r²SCAN gives Sr6HoSc(BO3)6 [R-3] a volume of 13 Å³/atom.
r²SCAN+rVV10 gives As₂O₂S [Pc, monoclinic] a volume of 21 Å³/atom.
r²SCAN gives S₃ScSn [P3₁12, trigonal] a volume of 24 Å³/atom.
r²SCAN+rVV10 predicts that HgMoSe₄W [P2₁/m, monoclinic] has a volume of 22 Å³/atom.
r²SCAN predicts that GaYZn₂ [Cmcm, orthorhombic] has a volume of 19 Å³/atom.
r²SCAN+D4 predicts that AlBiScTe₃ [P3̄m1, trigonal] has a volume of 33 Å³/atom.
r²SCAN predicts that Cu₂Mn₃S₄ [Cc, monoclinic] has a volume of 19 Å³/atom.
As measured, Mg2B2O5 (P-1) has a volume of 9.52 Å³/atom (296 K, diffraction). r²SCAN predicts that triclinic dimagnesium diborate has a volume of 9 Å³/atom.